First-principles data

Crystal, Space group, lab value, Functional, Remark, Result
PbFCl-type BaFCl, -, C44 20.4 GPa (sound velocities), r2SCAN, -, stiffness matrix element C44 21.24 GPa; Poisson's ratio (Voigt–Reuss–Hill average) 0.306; polycrystalline longitudinal elastic wave velocity vl 4.054 km/s; aggregate shear-wave velocity VS 2.145 km/s; θD from elastic constants 249.5 K
Si₃C₂Ge, I4̄m2, -, PET-MAD-S 1.6 (machine-learned potential), -, stiffness matrix element C44 117.1 GPa
HfZrSiGeO8, I-4m2, -, SevenNet-l3i5+D3(BJ) (machine-learned potential), -, stiffness matrix element C44 82.64 GPa; largest normal-mode wavenumber at the simulation cell's Brillouin-zone center 938.4 cm-1; mixing energy relative to HfZrSi₂O₈ and HfZrGe₂O₈ in the I4̄m2 structure 6.272 meV/atom
AlInCo₄Fe₂, R3̄m, -, PET-OMat-S (machine-learned potential), -, stiffness matrix element C44 70.12 GPa
Pb₂SrF₆, P3̄m1, -, PBEsol, -, stiffness matrix element C44 28.68 GPa; largest normal-mode wavenumber at the simulation cell's Brillouin-zone center 316.7 cm-1; Poisson's ratio (Voigt–Reuss–Hill average) 0.340; polycrystalline longitudinal elastic wave velocity vl 4.035 km/s; aggregate shear-wave velocity VS 1.987 km/s; θD from elastic constants 259.8 K
Ga₂CO, P3m1, -, SevenNet-l3i5 (machine-learned potential), -, stiffness matrix element C44 50.99 GPa; Poisson's ratio (Voigt–Reuss–Hill average) 0.323; polycrystalline longitudinal elastic wave velocity vl 6.148 km/s; aggregate shear-wave velocity VS 3.141 km/s; θD from elastic constants 447.7 K
Li₂GeWO₆, R3̄, -, PET-OMAD-S (machine-learned potential), -, stiffness matrix element C44 122.3 GPa; Poisson's ratio (Voigt–Reuss–Hill average) 0.236; polycrystalline longitudinal elastic wave velocity vl 6.815 km/s; aggregate shear-wave velocity VS 4.006 km/s; θD from elastic constants 623.4 K
AlGa₂In₂As₅, R3m, -, PBE, doubtful, stiffness matrix element C44 27.84 GPa; Poisson's ratio (Voigt–Reuss–Hill average) 0.270; Vickers hardness predicted by an empirical model 4.564 GPa; polycrystalline longitudinal elastic wave velocity vl 4.417 km/s; aggregate shear-wave velocity VS 2.480 km/s; θD from elastic constants 277.2 K
Cd3HgSTe3, P3m1, -, SevenNet-0 (machine-learned potential), -, stiffness matrix element C44 8.83 GPa; Poisson's ratio (Voigt–Reuss–Hill average) 0.382
Ti3Cr3C2N4, P3m1, -, MACE-MPA-0 (machine-learned potential), -, stiffness matrix element C44 140.3 GPa; Poisson's ratio (Voigt–Reuss–Hill average) 0.268
Ni₂PdCo₂, I4mm, -, MACE-MPA-0 (machine-learned potential), -, stiffness matrix element C44 127.0 GPa; Poisson's ratio (Voigt–Reuss–Hill average) 0.287; polycrystalline longitudinal elastic wave velocity vl 5.918 km/s; aggregate shear-wave velocity VS 3.233 km/s; θD from elastic constants 469.4 K
NiFeMn, P3m1, -, SevenNet-l3i5 (machine-learned potential), -, stiffness matrix element C44 111.8 GPa; Poisson's ratio (Voigt–Reuss–Hill average) 0.270; polycrystalline longitudinal elastic wave velocity vl 6.330 km/s; aggregate shear-wave velocity VS 3.552 km/s; θD from elastic constants 538.0 K
Sn₃ZrS₈, R3̄m, -, SevenNet-0+D3(BJ) (machine-learned potential), -, stiffness matrix element C44 17.11 GPa; Poisson's ratio (Voigt–Reuss–Hill average) 0.282
Li4PCl, R-3m, -, MACE-MPA-0+D3(BJ) (machine-learned potential), -, stiffness matrix element C44 12.87 GPa
In₄TeSeS₂, P3m1, -, PBE+D3(BJ), -, stiffness matrix element C44 11.00 GPa; largest normal-mode wavenumber at the simulation cell's Brillouin-zone center 254.2 cm-1; mixing energy relative to In₂SeS and In₂TeS in the P3m1 structure 4.481 meV/atom
PbBe₂LiGe, P4/nmm, -, PET-MAD-S 1.6 (machine-learned potential), -, stiffness matrix element C44 17.88 GPa